Crystal  Symmetry  Case  Functional  Remark  Average volume per atom [Å³ per atom]  experiment
Mn2AlB2 MAB phase  Cmmm  +1.2% biaxial strain in the (001) plane  PET-OMat-S (machine-learned potential)  -  9.2  unstrained Mn2AlB2 (Cmmm): volume 9.35 Å³/atom (diffraction)
YbScRh2Te2  P-4m2  -  PET-OMat-S (machine-learned potential)  -  21.7  -
CaPdSi  P21/c  -  HSE12s  -  19.6  -
Hf5TiRh8In2  P2/m  (100) biaxial strain, ε = -1.2%  GGA-PBEsol  -  16.3  -
BaCd3O4  Cmmm  -  r²SCAN  -  15.0  -
Y2Cu2In  P4/mbm  +1.6% axial strain in the [110] direction  r²SCAN  -  21.2  -
SrPbF6  R-3  -  PET-MAD-S 1.6 (machine-learned potential)  -  13.6  SrPbF6 (P42/mmc): volume 15.20 Å³/atom (diffraction)
Ti2TaNbCo4Al4  Cm  -  r²SCAN  -  13.8  -
In4P2BiSb  Pmm2  -  revTPSS  -  31.0  -
Hf3SSeTe4  P3m1  external pressure of 8 GPa  rev-vdW-DF2  -  23.5  -
CH3Cl  P21/c  external pressure of 4 GPa  rVV10  -  9.5  -
HfTe  P4/nmm  -  rVV10  -  25.9  -
Pt2S3Te  P3m1  -  HSE06+D3(BJ)  doubtful: it relaxed to a cell whose proportions differ from the given one's by over 8%  18.1  -
CuGe2As3  Cc  external pressure of 1 GPa  MACE-MPA-0 (machine-learned potential)  -  22.1  -
Fe5Pb  Cmmm  -  r²SCAN  -  13.9  -
PdNi3Au3In3  P3m1  -  PET-OMat-S (machine-learned potential)  -  17.8  -